Calculated properties

In5NAs3Sb [R3m] / HSE06 / density of states within about 0.2 eV of the Fermi level 0.073 states/eV per atom
FePt₅Zn₄ intermetallic [No. 123], (101) facet, slab thickness = 11.1 Å / MACE-MPA-0 (machine-learned potential) / surface energy 1.7 J/m2
strontium metatantalate [No. 123] / HSE06 / calculated widest gap near the Fermi level 3.632 eV / calculated gap between filled and empty levels 3.632 eV; vs experiment: SrTa2O6 (phase not stated): band gap 4.4 eV (powder)
Ta₆Nb intermetallic, (100)-oriented slab, ~10 Å thick ({210} of the parent cubic lattice) / HSE06 / density of states within about 0.2 eV of the Fermi level 0.973 states/eV per atom
CaMn₂NAs [No. 63], neutral vacant As site (VAs), 30-site supercell, all Δμ = 0 relative to the elemental phases / PBEsol (remark: doubtful) / formation energy 3.6 eV
Y₄ZnC₂Bi (112̄0) [No. 187], slab thickness = 9.1 Å / r2SCAN / work function 2.9 eV
Co2NiCu [P3m1], neutral Ni-on-Cu antisite, 36-atom cell / PBEsol / density of states within about 0.4 eV of the Fermi level 0.915 states/eV per atom / spin polarisation near the Fermi level -53.39 % / net spin moment of the cell 33.97 μB / largest spin moment on one atom 1.678 μB
Mo2GaC MAX phase [P63/mmc], (10-10) surface, 7.9 Å film / HISS / calculated band gap 0.0 eV; vs experiment: bulk Mo2GaC (P63/mmc): band gap 0 eV (a metal, no gap)
sodium silver indium telluride (NaAgIn₂Te₄) [No. 82] / r2SCAN / lattice constant a 6.760 Å / lattice constant c 12.67 Å
SnZn2Sb2 [I4cm], (100) surface, 12.5 Å film / BLYP / density of states within about 0.2 eV of the Fermi level 0.333 states/eV per atom
CrPt₅ intermetallic [No. 38], Ni at the Cr position (NiCr), 1 in every 6 substituted / HSE06 / density of states within about 0.4 eV of the Fermi level 0.738 states/eV per atom / spin polarisation near the Fermi level -26.01 % / net spin moment of the cell 5.431 μB / largest spin moment on one atom 3.417 μB
Y₃CuAg₂ intermetallic [No. 123] / HSE06 / calculated band gap 0.0 eV